cubic Ba2BiSbO6, ε_biax = +2.4% in the (001) plane | GLLB-SC | calculated smallest direct gap: 4.138 eV
HfZr2GeO8 (Pmm2) | AM05 | calculated smallest direct gap: 0.993 eV
Ta2MoCN2 (P-6m2) | PET-OMat-S (machine-learned potential) | lowest optical phonon at the zone centre (negative if imaginary): 117.7 cm⁻¹
Y2Zr2O7 (Fd-3m), -1.6% biaxial strain in the (001) plane | PET-OMat-S+D3(BJ) (machine-learned potential) | volume: 12.8 Å³/atom
W4Se5Te3 (P3m1), -1.5% uniaxial strain along [1-100] | DFT-HSE06 | calculated band gap: 1.05 eV
titanium molybdenum silicide TiMo2Si6 (C222) | DFT-PBEsol | density: 5.615 g/cm³ | mean distance to the nearest neighbour: 2.514 Å | lattice constant a: 4.661 Å | lattice constant b: 8.029 Å | lattice constant c: 6.453 Å | mean distance from the Mo site to its 10 nearest neighbours: 2.631 Å
wurtzstannite Cu2ZnSnS4 | PET-OMat-S+D3(BJ) (machine-learned potential) | energy relative to the I-4 structure: 7.05 meV/atom
PbSrSb4O12 (P-31m) | SevenNet-l3i5 (machine-learned potential) | shear modulus (Hill average): 42.63 GPa | Young's modulus (Hill average): 110.5 GPa | elastic constant C11: 204.3 GPa | elastic constant C12: 97.08 GPa | elastic constant C13: 47.58 GPa | elastic constant C33: 98.67 GPa
ordered AlSe0.5S0.5, two-dimensional (2D) nanosheet, ε_biax = -1% in plane | DFT-r2SCAN (remark: without LO-TO splitting) | highest zone-center phonon: 486 cm-1
intermetallic InSn (P63/mmc), ε_biax = -1% in the (11-20) plane | PBE+D3(BJ) | calculated band gap: 0.00 eV [experimental value: unstrained InSn (phase not stated): band gap = 0 eV (a metal, no gap)]
indium aluminum oxide InAlO3 (R32) | DFT-PBEsol (remark: doubtful) | hole mass (harmonic mean over directions): 1.711 m_e
thallium manganese oxide TlMn7O12 (Im-3) | PBE+U | formation energy: -1.83 eV/atom
palladium cobalt silicide PdCo3Si4 (R3) | GFN1-xTB (tight binding) | shear modulus (Hill average): 54.81 GPa | Young's modulus (Hill average): 147.8 GPa | elastic constant C11: 243.1 GPa | elastic constant C12: 135.8 GPa | elastic constant C13: 126.1 GPa | elastic constant C33: 210.4 GPa
Sr2ZrNbO6 (P4/mmm), at 4 GPa | DFT-r2SCAN | change in volume: -2.150 %
VGeSi (Fdd2), under uniaxial strain of +0.75% in the [100] direction | DFT-PBEsol | density of states within about 0.2 eV of the Fermi level: 0.640 states/eV per atom | energy relative to the unstrained cell: 0.703 meV/atom | uniaxial stress, positive in tension: 2.173 GPa
intermetallic CuRhAl (Pmmm) | DFT-PBE | density of states within about 0.2 eV of the Fermi level: 0.383 states/eV per atom | mean Fermi velocity: 7.061 10⁵ m/s | shear modulus (Hill average): 47.09 GPa | Young's modulus (Hill average): 125.5 GPa | Poisson's ratio (Hill average): 0.333 | longitudinal speed of sound in a polycrystal: 5.367 km/s
Mg3Na2P2S (P4/mmm) | PET-OMAD-S (machine-learned potential) (remark: without LO-TO splitting) | highest zone-center phonon: 405 cm-1
intermetallic LaGa2 (P6/mmm), ε_biax = +1% in the (0001) plane | PET-OMat-S (machine-learned potential) | volume: 24.4 Å³/atom [experimental value: unstrained LaGa2 (P6/mmm): volume = 23.79 Å³/atom (diffraction)]
beryllium yttrium niobium silicide Be2YNbSi2 (P-3m1), ε_biax = -2% in the (0001) plane | DFT-PBE | density of states within about 0.2 eV of the Fermi level: 0.202 states/eV per atom
indium gallium sulfide InGaS3 (R32), ε_biax = +0.8% in the (0001) plane | HSE06@PBE | calculated smallest direct gap: 1.493 eV [experimental value: unstrained InGaS3 (P61): band gap = 2.73 eV (imaging spectroscopic ellipsometry)]
PNbO4 (Cmmm) | SevenNet-l3i5 (machine-learned potential) | bulk modulus: 290 GPa
fluorite-type HgF2, 2.5 GPa | DFT-PBEsol | volume: 13.9 Å³/atom [experimental value: HgF2 (Fm-3m) at ambient pressure: volume = 14.17 Å³/atom (diffraction)]
wurtzite LiF (P63mc) | DFT-PBE | calculated band gap: 7.61 eV [experimental value: LiF (Fm-3m): band gap = 13.7 eV (single crystal, direct)]
mercury barium cobalt oxide HgBa2CoO4 (P4/mmm), under uniaxial strain of +0.75% in the [100] direction | PET-OMat-S (machine-learned potential) | energy relative to the unstrained cell: 0.245 meV/atom | uniaxial stress, positive in tension: 0.566 GPa